DFT results

Q: What does r2SCAN+rVV10 give for a (110) slab of InAs (indium monoarsenide) (thickness ≈ 9 Å)?
A: The E_vac − E_CBM is 4.0 eV.

Task: estimate the DFT (LDA) result for a Se_Sn^0 center (next to 5 S and 1 Se) in Sn2Zr2S5Se3 (No. 8) (24 atoms per supercell, pure elements as reference).
Answer: E_f 1.8 eV

Task: estimate the MACE-MPA-0 (machine-learned potential) result for an O_i^0 center in Rh3Si2 (No. 164) (30-atom simulation cell, Si-rich chemical potentials).
Answer: E_f 1.3 eV

Task: estimate the PET-OMat-S (machine-learned potential) result for GeSi2C2Sn(11-20) (No. 156) (film 3.5 angstroms in thickness).
Answer: surface formation energy 0.7 J m-2

Q: What does DFT-PBEsol give for a Ga_Ge center in NiPdGeSi (No. 31) (1 out of 8)?
A: The unit-cell edge length a is 3.408 Å, the lattice constant b is 5.479 Å, the cell length c is 5.942 Å, the mean distance between the dopant and its 8 nearest neighbours is 2.577 Å and the relative variation of the volume per atom is -0.163 %.

Q: What does HSE06@PBE give for a freestanding sheet of Ga3InSe2S2 (No. 6) (2 monolayers)?
A: The calculated Eg^dir is 2.374 eV.

Q: What does DFT (r2SCAN) give for Si3CGe2 (No. 44) (remark: doubtful: it includes the strain energy of another functional's geometry)?
A: The enthalpy of formation is 0.2 eV atom⁻¹.

Task: estimate the DFT-PBEsol result for Al3Ga2AsSb4(11-20) (No. 160) (film 4.3 angstroms in thickness).
Answer: E_vac − E_CBM 3.8 eV

Task: estimate the DFT-PBE result for a freestanding sheet of TaS2 (tantalum disulphide) (No. 166) (2 monolayers).
Answer: electron work function 5.2 eV
In the lab, TaS2 (P63/mmc) shows a work function of 5.6 eV.

Q: What does PBE+D3 give for a V_Se^0 center (site 2 of 3) in Bi2Sb2Se3Te3 (No. 8) (30-atom simulation cell)?
A: The calculated largest spacing between adjacent energy levels near the Fermi level is 0.263 eV and the calculated HOMO-LUMO gap is 0.263 eV.

Q: What does DFT (LDA) give for a freestanding sheet of PbV2O6 (lead(II) metavanadate) (No. 12) (1L)?
A: The VBM depth below vacuum is 7.8 eV.

Q: What does PET-MAD-S 1.6 (machine-learned potential) give for NbSi3C4 (No. 160)?
A: The lowest q = 0 optical phonon frequency ν_opt (minus sign if imaginary) is 115.4 1/cm.

Task: estimate the DFT-PBEsol result for the (001) surface of galena (PbS) (Fm-3m) (18.0 Å film).
Answer: VBM depth below vacuum 4.4 eV
Measurements on PbS (Fm-3m) find an ionisation energy of 5 eV (photoemission threshold).

Q: What does PBE+D3(BJ) give for a freestanding sheet of WSSe (No. 164) (3 monolayers) (remark: doubtful)?
A: The E_vac − E_CBM is 4.3 eV.

Task: estimate the DFT-PBE result for the (100) surface of SnSiO4 (P-421m) (9.1 Å film).
Answer: mean nearest-neighbour (NN) spacing 1.767 Å, extent of the slab's atomic coordinates along the surface normal 8.826 Å and smallest interatomic separation 1.643 Å

Task: estimate the DFT-PBE result for an Au_Pt center in face-centered cubic platinum (1 out of 27) (remark: doubtful).
Answer: density of states within about 0.4 eV of the Fermi energy 1.507 states/eV per atom